According to PBE, Ge4S2SeTe (I-4m2) (at 4 GPa) has a volume of 21 Å³ per atom.

At the PBE level, Cd3Mg3SSe5 (P3m1) shows a lattice constant a of 4.290 Å, a lattice constant c of 20.84 Å, a density of 4.183 g/cm³ and a mean distance to the nearest neighbour of 2.593 Å.

At the PBE level, a 2D sheet of Ge (germanium) shows a work function of 4.8 eV.

According to PBEsol, Ba$_2$S$_4$Zr (I4/mmm) (+0.5% biaxial strain in the (001) plane) has a strain normal to the (001) plane of -0.271 %.

According to PBEsol, L12 MnPt3 (Pm-3m) has a magnetic moment of 1.0 μB per atom. In experiments on it, the saturation moment per atom is 1.01 μB.

At the revPBE+D3(BJ) level, wurtzite indium antimonide shows a lowest optical phonon at the zone centre (negative if imaginary) of 20.71 cm⁻¹.

According to PBE, O$_5$SbTa (I4mm) (at 20 GPa) (remark: doubtful) has a hole mass (harmonic mean over directions) of 1.486 m_e.

At the r²SCAN level, Al$_{10}$Ba$_{10}$BiIn (Pmm2) shows a volume of 33 Å³ per atom.

According to r2SCAN+D3(BJ), InTe (indium monotelluride) (C2/m) (remark: doubtful: it includes the strain energy of another functional's geometry) has an energy relative to the P-6m2 structure of 44.05 meV/atom.

According to PBE, elpasolite Cl$_6$Cs$_2$LiLu has a static dielectric constant of 15.

At the PBE level, HgTe$_2$Zn (P$\bar{4}$m2) (-1.5% biaxial strain in the (110) plane) shows a lowest optical phonon at the zone centre (negative if imaginary) of 27.66 cm⁻¹.

According to revPBE, Ag$_2$Ni (I4/mmm) (remark: doubtful) has a density of states within about 0.2 eV of the Fermi level of 0.759 states/eV per atom.